[r2SCAN meta-GGA] L12-ordered CrPt₃, +1.5% biaxial strain in the (001) plane: volume per atom = 15.0 Å³ per atom [experiment: unstrained CrPt3 (Pm-3m): volume = 14.52 Å³/atom (diffraction)]
[HSE03] Zr₂Zn₂Sn (#65): volume per atom = 19.0 Å³ per atom
[HSE06 hybrid DFT] SrNb₂Si₂C (#123): volume per atom = 17.8 Å³ per atom
[HSE06 hybrid DFT] lead monotelluride (#194), -1.6% uniaxial strain along [11-20]: volume per atom = 35.0 Å³ per atom [experiment: unstrained PbTe (Fm-3m): volume = 33.36 Å³/atom (120 K, diffraction)]